First-principles data

| Compound | Space group | System | Method | Result | experiment |
|---|---|---|---|---|---|
| InVO3 | R3c, no. 161 | - | r2SCAN+U | computed direct band gap 0.85 eV | - |
| CrMnAlC | P63mc | - | GGA-PBEsol | cell volume per atom 10.8 A^3/atom | - |
| SrCaCl2F2 | P4mm, no. 99 | - | r2SCAN+rVV10 | D_calc 3.61 g/cm³; decomposition energy (negative if stable) 12 meV/atom; cohesive energy of the solid 5.05 eV atom⁻¹ | - |
| ScAu4Sn4 | P3m1, no. 156 | - | r²SCAN | computed E_gap 0.00 eV | - |
| Ca3InP3 | Pnma, no. 62 | - | r²SCAN | net magnetization 0.00 μB per atom | - |
| HfMoO4(TeO3) | P3m1, no. 156 | spin-paired calculation | r²SCAN | computed E_gap 4.02 eV | - |
| elpasolite K2NaTiF6 | - | - | HSE06 | computed E_gap 3.27 eV | - |
| CsRbO | F-43m, no. 216 | - | r2SCAN+rVV10 | D_calc 4.10 g/cm³; decomposition energy (negative if stable) 43 meV/atom; cohesive energy of the solid 2.60 eV atom⁻¹ | - |
| Li2PtPb | R3m, no. 160 | - | r²SCAN | D_calc 10.49 g/cm³; decomposition energy (negative if stable) 71 meV/atom; cohesive energy of the solid 3.36 eV atom⁻¹; density of states at the Fermi level 0.27 per eV per atom | - |
| CaTh2I6 | C2/m, no. 12 | - | r2SCAN+rVV10 | heat of formation -1.41 eV atom⁻¹ | - |
| TbOH | F-43m, no. 216 | - | GGA-PBE | D_calc 7.68 g/cm³; decomposition energy (negative if stable) -26 meV/atom | - |
| Nb6IrSi | Pm-3, no. 200 | - | r²SCAN | heat of formation -0.43 eV atom⁻¹ | - |
| Mg2InAsI4 | P3m1 | - | optB86b-vdW | net magnetization 0.00 μB per atom | - |
| VSi2 | I4/mmm, no. 139 | - | r²SCAN | cell volume per atom 12.6 A^3/atom | VSi2 (P6422): volume = 12.82 Å³/atom (diffraction) |
| NaRuCl6 | R-3m | - | r2SCAN+rVV10 | cell volume per atom 27.5 A^3/atom | - |
| BaSO3 | P21/m | - | GGA-PBE | heat of formation -2.17 eV atom⁻¹ | formation enthalpy = -282.5 kcal/mol (298 K) |
| LiYSe2 | R-3m, no. 166 | - | DD-r2SCANH with spin-orbit coupling | computed E_gap 2.79 eV | - |
| AgAuBr4 | C2/c, no. 15 | - | rev-vdW-DF2 | computed E_gap 0.17 eV | - |
| CaFeF6 | P-1 | element: Li | r2SCAN+U | average Li binding energy at interstitial sites 6.31 eV atom⁻¹; mean lithium intercalation potential 6.31 V; volumetric strain ΔV/V_0 due to filling with Li 7.0 %; lithium atoms accommodated per host formula unit 1; energy above competing phases after full Li insertion 29 meV/atom | - |
| PaTaO5 | C2/c, no. 15 | - | r2SCAN+rVV10 | heat of formation -3.51 eV atom⁻¹ | - |
| CuMgScS3 | R3m | - | HSE06 | net magnetization 0.00 μB per atom | - |
| SrNi2F6 | P-31m, no. 162 | - | r2SCAN+rVV10 | D_calc 4.32 g/cm³; decomposition energy (negative if stable) 24 meV/atom; cohesive energy of the solid 4.82 eV atom⁻¹ | - |
| Zr3Fe4Ge4 | I4/mmm, no. 139 | double counting: fixed, kelvin: 600 | PBEsol+DMFT at 600 K with a fixed double counting, paramagnetic | DMFT gap in the paramagnetic phase 0.0 eV; DMFT mass enhancement 4.0; linear specific-heat coefficient γ (DMFT, per f.u.) 219.7 mJ/(mol K²); largest PM-state long-lived site magnetic moment along one axis calculated with DMFT 1.7 μ_B; largest DMFT instantaneous on-site magnetic moment (z component) 2.29 μ_B | - |
| Lu3InO6 | R3, no. 146 | - | r²SCAN | computed E_gap 3.77 eV | - |